First-principles data

Compound  Space group  experimental value  Functional  Atomic volume [Å³/atom]
Sb2O3  P3221  Sb2O3 (Fd-3m): volume = 17.17 Å³/atom (diffraction)  GGA-PBE  17.4